CdGaAlSeS2Te (P1) by DFT-HSE06 → theoretical bandgap energy 2.5 eV
Ag$_{5}$Ge (#12) by PET-OMat-S (machine-learned potential) → bulk modulus K 82 GPa
AuLi2Zn (F-43m) by DFT-PBEsol → bulk resistivity at room temperature 9 uOhm cm
CdPtSn$_{2}$O$_{6}$ (#65), under uniaxial strain of +0.75% in the [001] direction by DFT-HSE06 (remark: doubtful) → theoretical minimum direct band gap 1.483 eV
Mg$_{2}$Sn$_{3}$ (#166) by DFT-r2SCAN (remark: doubtful) → electronic density of states near the Fermi level (within about 0.2 eV) 0.470 states/eV per atom
CuGaGe2O6 (R3), on the lattice of CuGaSn2O6 by DFT-HSE06 (remark: doubtful) → theoretical bandgap energy 0.2 eV
ThCr2Si2-type GdIr$_{2}$Si$_{2}$, biaxial ε$_{∥}$ = +2%, (001) plane by PET-OMat-S (machine-learned potential) → mean atomic volume 17 A^3/atom
ordered Ga$_{0.5}$In$_{0.5}$SbTe$_{3}$ (#44) by DFT-r2SCAN → mean atomic volume 31 A^3/atom
Mg$_{2}$LaScMn$_{4}$Al$_{2}$ (#21) by DFT-PBEsol → mean atomic volume 18 A^3/atom
Ba2CuO3 (Immm), -0.5% uniaxial strain along [001] by DFT-r2SCAN → frequency of the lowest Γ-point optical mode (negative values denote imaginary frequencies) 89.24 1/cm
Au$_{3}$NbTe$_{4}$ (#215), ε$_{biax}$ = -3% in the (110) plane, all other strains zero by DFT-PBEsol (remark: doubtful) → average high-frequency dielectric constant 12.80, zero-frequency electronic refractive index (directional average) 3.577
tetragonal Ag2 Be1 S4 Sn1 (I-42m, no. 121) by DD-r²SCANH+SOC → theoretical minimum direct band gap 1.796 eV
AlBN2 (Cm) by rev-vdW-DF2 → shortest center-to-vertex distance in the Al coordination polyhedron 1.865 Å, longest center-to-vertex distance in the Al coordination polyhedron 2.126 Å
Hf2AuB2 (Cmmm) by DFT-HSE06 → theoretical bandgap energy 0.0 eV
KGaSn (P63/mmc) by PET-MAD-S 1.6+D3(BJ) (machine-learned potential) → mean atomic volume 32 A^3/atom
CdPb5S2Se4 (P1), on the lattice of CdHg5S2Se4 by DFT-PBEsol → theoretical bandgap energy 0.4 eV
Ca$_{2}$NiPtGa (#44), external pressure of 4.5 GPa by DFT-PBEsol (remark: without LO-TO splitting) → highest phonon wavenumber at q = 0 (without LO–TO splitting) 252 1/cm
TlFeS$_{2}$ (#12) by MS0 (remark: not the ground state; doubtful) → heat of formation -0.2 eV/atom
SnBrI$_{3}$ (#4), external pressure of 1 GPa by PET-OMAD-S+D3(BJ) (machine-learned potential) (remark: without LO-TO splitting) → highest phonon wavenumber at q = 0 (without LO–TO splitting) 256 1/cm
W$_{2}$TaSi$_{2}$C$_{5}$ (#156) by DFT-PBEsol (remark: without LO-TO splitting) → highest phonon wavenumber at q = 0 (without LO–TO splitting) 766 1/cm
CsSrAs (#129) by DFT-r2SCAN (remark: doubtful: two programs disagree under PBEsol) → direction-averaged lattice contribution to the thermal conductivity at 300 K 1.148 W/m-K, κ$_{L}$ perpendicular to c at 300 K 1.411 W/m-K, c-axis lattice thermal conductivity at 300 K 0.623 W/m-K, direction-averaged lattice contribution to the thermal conductivity at 300 K with every element isotopically pure 1.150 W/m-K
scheelite-type calcium molybdate by DFT-HSE06 (remark: without LO-TO splitting) → highest phonon wavenumber at q = 0 (without LO–TO splitting) 927 1/cm; vs experiment: highest zone-centre phonon 877 cm⁻¹ (Raman spectroscopy)
WTiS$_{3}$Te (#156) by DFT-r2SCAN → electronic density of states near the Fermi level (within about 0.2 eV) 0.441 states/eV per atom, highest spin moment of any atom 0.057 Bohr magnetons
ordered Cd$_{0.75}$Hg$_{0.25}$S$_{0.5}$Se$_{0.5}$ (#160), sheared by +1.12% between the [0001] and [11$\bar{2}$0] axes by DFT-PBEsol → strain energy E$_{s}$ 0.141 meV/atom, shearing stress 0.152 GPa